Computed values

Calculations on V3NiN [Pm-3m] with RPA@r2SCAN (remark: doubtful: it includes the strain energy of another functional's geometry) yield a formation energy per atom of -0.56 eV per atom.
Calculations on rock-salt TiC [Fm-3m] (+1% uniaxial strain along [110]) with r²SCAN yield an atomic volume of 10.2 Å^3/atom. Measurements on unstrained TiC (Fm-3m) find a volume of 10.13 Å³/atom (diffraction).
With GGA-PBEsol, we obtain for YMnFeSi<sub>2</sub> [F222, no. 22] (at a pressure of 12 GPa) an a-axis length of 5.311 angstrom, a cell length b of 9.757 angstrom, a lattice constant c of 16.02 angstrom, a crystal density of 6.140 g/cm3, an average distance from each atom to its closest neighbor of 2.376 angstrom and a shortest Fe nearest-neighbour distance of 2.238 angstrom.
Calculations on Mo2Ti3Hf2N7 [R3m] (on the lattice of Cr2Ti3Hf2N7) with r²SCAN yield a calculated energy band gap of 0.00 eV.
Calculations on ordered Bi<sub>2</sub>S<sub>0.5</sub>Te<sub>2.5</sub> [Cm, no. 8] (shear strain of +1.5% between the [010] and [001] directions) with MACE-MPA-0+D3(BJ) (machine-learned potential) yield a strain energy of 0.489 meV atom⁻¹ and a shear component of the stress tensor of 0.320 GPa.
With r²SCAN, we obtain for AgHg2InSe4 [P1] an E − E(I-42m ordering) of 5.060 meV atom⁻¹.
With r2SCAN+rVV10, we obtain for CoCu [Pm-3m] (at 10 GPa) a density of states within about 0.2 eV of the Fermi energy of 0.800 states/eV per atom, a mean magnitude of the group velocity on the Fermi surface of 3.948 10⁵ m/s, a spin polarization near E<sub>F</sub> of -63.29 % and a largest atomic spin magnetic moment of 1.739 μ_B.
With mBEEF, we obtain for Cu6MoO8 [Pm-3] (-3.6% uniaxial strain along [110]) a density of states within about 0.4 eV of the Fermi energy of 0.733 states/eV per atom.
With GGA-PBEsol, we obtain for In<sub>3</sub>AsSb<sub>2</sub> [Cm, no. 8] (+0.8% [010] uniaxial strain) an a-axis length of 6.506 angstrom, a cell length b of 5.746 angstrom, a lattice constant c of 8.383 angstrom, a crystal density of 7.248 g/cm3, an average distance from each atom to its closest neighbor of 2.890 angstrom and a shortest In nearest-neighbour distance of 2.813 angstrom.
With PET-OMat-S (machine-learned potential), we obtain for CaIrNi [Imma, no. 74] (remark: without LO-TO splitting) a highest optical phonon frequency at Γ of 245 cm^-1.
With GGA-PBEsol, we obtain for chalcopyrite CdSnAs<sub>2</sub> (-0.75% (110) biaxial strain) an a-axis length of 6.105 angstrom, a lattice constant c of 11.92 angstrom, a crystal density of 5.696 g/cm3, an average distance from each atom to its closest neighbor of 2.617 angstrom, a shortest Cd nearest-neighbour distance of 2.624 angstrom and a maximum first-shell Cd–neighbour separation r<sub>max</sub> of 2.631 angstrom. As measured, unstrained CdSnAs2 (chalcopyrite, I-42d) has a = 6.094, c = 11.918 Å (x-ray diffraction) and a density of 5.72 g/cm³.
Calculations on Ga6O [R-3m] with GGA-PBEsol yield a Hill shear modulus of 35.09 GPa, a Hill-averaged Young's modulus of 87.72 GPa, a single-crystal elastic constant C11 of 117.9 GPa, a single-crystal elastic constant C12 of 42.11 GPa, a single-crystal elastic constant C13 of 25.09 GPa and a single-crystal elastic constant C33 of 108.1 GPa.
Calculations on ScRuAl<sub>5</sub> [P4/mmm, no. 123] with LAK yield a density of states within about 0.2 eV of the Fermi energy of 0.344 states/eV per atom.
Calculations on ZrCu4Cd [F-43m] with r2SCAN-L yield a density of states within about 0.2 eV of the Fermi energy of 0.254 states/eV per atom.
Calculations on HfV5 [Cmmm] with GGA-PBEsol yield a crystal density of 8.361 g/cm3, an average distance from each atom to its closest neighbor of 2.506 angstrom, an a-axis length of 4.433 angstrom, a cell length b of 12.72 angstrom, a lattice constant c of 3.051 angstrom and an average Hf-site bond length (14 nearest neighbors) of 2.881 angstrom.
Calculations on LaAg<sub>2</sub>SbO<sub>2</sub>Se<sub>2</sub> [P4mm, no. 99] with vdW-DF2 yield an atomic volume of 22.0 Å^3/atom.
With rVV10, we obtain for Co2Rh4Ni5 [P-1] a magnetization M of 0.66 μB/atom.
Calculations on UPd2Si2 [#139] with HSE yield a density of states within about 0.4 eV of the Fermi energy of 0.580 states/eV per atom and a largest atomic spin magnetic moment of 2.516 μ_B. As measured, UPd2Si2 (I4/mmm) has an ordered moment of 2.2 μB (for U, give or take 0.1, at 5 K, by neutron diffraction, on a single crystal).
With HSE, we obtain for In3AlSb4 [P2/m] (+2.4% shear strain between [100] and [010]) a calculated energy band gap of 0.00 eV.
Calculations on Ti<sub>3</sub>Ni [Pm-3n, no. 223] with LDA yield a calculated energy band gap of 0.00 eV.
With r²SCAN, we obtain for Mg<sub>2</sub>ZrTiO<sub>6</sub> [R3, no. 146] (-2.4% (11-20) biaxial strain) an atomic volume of 10.5 Å^3/atom.
With LDA, we obtain for VBr<sub>3</sub> [C2/m, no. 12] an atomic volume of 24.9 Å^3/atom.
With GGA-PBEsol, we obtain for Al<sub>3</sub>GaP<sub>4</sub>S<sub>12</sub>Se<sub>4</sub> [P1, no. 1] (+1% (001) biaxial strain) a directional harmonic mean hole mass ⟨1/m<sub>h</sub>*⟩⁻¹ of 0.798 m₀, a strain energy of 0.617 meV atom⁻¹ and an avg. in-plane stress (+ = tension) of 0.483 GPa.
With r²SCAN, we obtain for CaIn<sub>2</sub>O<sub>4</sub> [Fd-3m, no. 227] a Hill shear modulus of 40.22 GPa, a Hill-averaged Young's modulus of 109.8 GPa, a single-crystal elastic constant C11 of 165.2 GPa, a single-crystal elastic constant C12 of 121.6 GPa and a single-crystal elastic constant C44 of 60.59 GPa.